BaMgIn2 in Fm-3m by r²SCAN => lowest optical phonon frequency at Γ (imaginary shown as negative) 63.98 1/cm
NaRhF6 in R-3 by r2SCAN+D3(BJ)-ATM => E_form -2.00 eV atom⁻¹
InCdBiCl6 in P312 by GGA-PBEsol => E_form -1.03 eV atom⁻¹
Ga2BNSb2 in Imm2 by r²SCAN => mass density 6.124 g/cm^3, mean distance to the closest neighbouring atom 2.039 angstrom, lattice constant a 2.771 angstrom, cell parameter along the b axis 13.34 angstrom, c 5.984 angstrom, average distance from the B site to its 2 nearest neighbors 1.552 angstrom
Al3As2Sb in P3m1 by GGA-PBEsol (remark: without LO-TO splitting) => highest optical phonon frequency at Γ 367 1/cm
Zr2PtS3Se3 in P3m1 by HSE06+D3(BJ) => compression modulus 51 GPa
Ca4GaSn in P4/mmm by PET-MAD-S 1.6 (machine-learned potential) => average volume per atom 34.8 Å^3/atom
dihafnium silicide in I4/mcm, (001) in-plane biaxial strain of +2.4% by r²SCAN (remark: without LO-TO splitting) => highest optical phonon frequency at Γ 345 1/cm
RhPt3 in I4/mmm by HSE => calculated E_gap 0.00 eV
Y3NiAl3Ge2 in P-62m by MS2 => E_form -0.79 eV atom⁻¹
Mg2S3O in P21 by r2SCAN+D3(BJ)-ATM => static dielectric constant ε_0 11.4
TiIrRuGe in I-4m2, same cell size and shape as TiIrCoGe by r²SCAN => near-Fermi-level density of states (DOS, window half-width ≈ 0.2 eV) 0.389 states/eV per atom, Fermi velocity averaged over the Fermi surface 6.067 10⁵ m/s
LaPt3Al2 in P6/mmm by vdW-DF-C09 => average volume per atom 18.0 Å^3/atom
WAl2Cu in P4/mmm by GGA-PBEsol => compression modulus 164 GPa
Ta5Ni in C2/m by HSE => near-Fermi-level density of states (DOS, window half-width ≈ 0.2 eV) 0.590 states/eV per atom
manganese gallium selenide in I-4, (001) in-plane biaxial strain of -1.2% by HSE => calculated E_gap 2.43 eV; vs measured: unstrained MnGa2Se4 (I-4): band gap 2.5 eV (single crystal, 298 K, optical absorption edge)